DFT results

| Compound | Symmetry | Functional | Result | observed |
|---|---|---|---|---|
| InYPd5AsP | P4mm | GGA-PBEsol | energy of formation -0.8 eV/atom | - |
| C3H3BrO2 | Cmc21 | rVV10 | volume 12 Å³/atom | volume = 12.60 Å³/atom (291 K, diffraction) |